DFT results

Formula  Symmetry  System  Method  Result  lab value
tetragonal Cu1 Si2 Zr1  P4/nmm, No. 129  under -1% of biaxial strain in the (001) plane (on the ordered crystal's own axes)  PBE  lattice constant a 3.673 Å; lattice constant c 9.170 Å  -
half-Heusler AuMnSn  -  -  PBE  lattice constant a 6.372 Å  a = 6.333 Å (powder X-ray diffraction)
trigonal C3 Hf1 Ta2  P-3m1, No. 164  -  PBEsol  lattice constant a 3.172 Å; lattice constant c 15.60 Å  -
wurtzite ZnSe  P63mc  -  PBEsol  lattice constant a 3.982 Å; lattice constant c 6.542 Å  a = 3.996 Å (wurtzite, 298 K, metastable phase)
tetragonal Ag1 Ti2  I4/mmm, No. 139  -  PBEsol  lattice constant a 2.883 Å; lattice constant c 11.93 Å  a = 2.95 Å (MoSi2 type (C11b))
trigonal Co4 Fe1 Ni3  P3m1, No. 156  Ga-on-Co substitution (next to 6 Co, 3 Fe and 3 Ni), 6.25% Ga  PBEsol  lattice constant a 2.452 Å; lattice constant c 15.93 Å; mean distance from the doped site to its 12 nearest neighbours 2.468 Å; change in volume per atom -0.827 %  -
monoclinic S2 Se2 Sn1 Ta1  Pm, No. 6  Sb-on-Se substitution (next to 2 Sn and 1 Ta), 1 in 8  r2SCAN+D3(BJ)  lattice constant a 6.002 Å; lattice constant b 3.544 Å; lattice constant c 6.874 Å; mean distance from the doped site to its 3 nearest neighbours 2.926 Å; change in volume per atom 1.896 %  -
half-Heusler yttrium platinum antimonide  -  -  PBE  lattice constant a 6.614 Å  a = 6.532 Å (powder)
thortveitite (scandium disilicate)  C2/m, No. 12  -  PBEsol  lattice constant a 6.487 Å; lattice constant b 8.505 Å; lattice constant c 4.713 Å; density 3.378 g/cm³; mean distance to the nearest neighbour 1.721 Å; β of the conventional cell 102.6 °  a = 6.503, b = 8.498, c = 4.682 Å (structure refinement, on the paper's own axes), density 3.39 g/cm³
ScIn2AlN4  -  (010) film, about 8 Å thick (on the ordered crystal's own axes)  PBEsol  lattice constant a 5.894 Å; lattice constant b 10.93 Å; mean distance to the nearest neighbour 1.968 Å; height between the outermost atoms 7.111 Å  -
monoclinic Mg1 Te2 Zn1  Cm, No. 8  -  PBEsol  lattice constant a 7.631 Å; lattice constant b 4.406 Å; lattice constant c 7.714 Å; density 4.678 g/cm³; mean distance to the nearest neighbour 2.671 Å; mean distance from Zn to its 4 nearest neighbours 2.664 Å  -
Cd2SiGeAs4  I-4  -  r²SCAN  lattice constant a 5.953 Å; lattice constant c 11.13 Å  -
As  -  Se substituting for As in a sheet, under +2% of biaxial strain in its plane, 1 in 32  LDA  lattice constant a 3.792 Å; lattice constant b 4.348 Å; height between the outermost atoms 2.559 Å; mean distance from the doped site to its 3 nearest neighbours 2.558 Å; change in area per atom 0.000 %  -
δ′-dititanium nitride  -  -  PBEsol  lattice constant a 4.108 Å; lattice constant c 8.775 Å; density 4.923 g/cm³; mean distance to the nearest neighbour 2.031 Å; shortest distance between two atoms 2.031 Å  a = 4.14, c = 8.805 Å (α, tetragonal); Ti2N (P42/mnm): density 4.913 g/cm³ (X-ray density)
β-HgS  F-43m  -  r²SCAN  lattice constant a 5.938 Å; density 7.380 g/cm³; mean distance to the nearest neighbour 2.571 Å; shortest distance between two atoms 2.571 Å  a = 5.86 Å (zinc blende), density 7.73 g/cm³ (cubic, black, 293 K)
tetragonal As4 C1 Zr4  I4/mmm, No. 139  -  PBEsol  lattice constant a 4.634 Å; lattice constant c 21.52 Å; density 4.863 g/cm³; mean distance to the nearest neighbour 2.501 Å; shortest distance between two atoms 2.317 Å  -
trigonal Ge1 Sn1  P3m1, No. 156  -  PBEsol  lattice constant a 4.316 Å; lattice constant c 10.72 Å; density 5.514 g/cm³; mean distance to the nearest neighbour 2.624 Å; shortest distance between two atoms other than H 2.588 Å  -
monoclinic Be2 Se2 Te3 Zn3  Cm, No. 8  -  PBE  lattice constant a 7.101 Å; lattice constant b 4.111 Å; lattice constant c 16.92 Å; density 5.125 g/cm³; mean distance to the nearest neighbour 2.429 Å; mean distance from Se to its nearest neighbour 2.225 Å  -
trigonal Mo1 N2 Ta1  P-3m1, No. 164  C-on-N substitution, 5.56% C  PBE  lattice constant a 2.901 Å; lattice constant c 5.784 Å; mean distance from the doped site to its 6 nearest neighbours 2.206 Å; change in volume per atom 0.287 %  -
trigonal lutetium fluoride  P-3m1, No. 164  Cd-on-Lu substitution, under +1.2% of biaxial strain in the (0001) plane, 1 in 9  PBE  lattice constant a 3.919 Å; lattice constant c 4.258 Å; mean distance from the doped site to its 8 nearest neighbours 2.354 Å; change in volume per atom 0.314 %  -
cubic Co7 Fe9  Pm-3m, No. 221  -  PBEsol  lattice constant a 5.626 Å  -
Ti2SiGe  P-6m2  -  PBEsol  lattice constant a 3.474 Å; lattice constant c 6.478 Å; density 4.818 g/cm³; mean distance to the nearest neighbour 2.567 Å; shortest distance between two atoms 2.556 Å  -
tetragonal N4 O3 Si3 Y2  P-42<sub>1</sub>m, No. 113  -  PBEsol  lattice constant a 7.581 Å; lattice constant c 4.883 Å; density 4.332 g/cm³; mean distance to the nearest neighbour 1.796 Å; shortest distance between two atoms 1.651 Å  a = 7.599, c = 4.911 Å (time-of-flight neutron powder diffraction)
trigonal C1 Hf3 N2  P-3m1, No. 164  Pb-on-Hf substitution (site 2 of 3), 16.7% Pb  r²SCAN  lattice constant a 3.265 Å; lattice constant c 17.20 Å; mean distance from the doped site to its 6 nearest neighbours 2.868 Å; change in volume per atom 11.98 %  -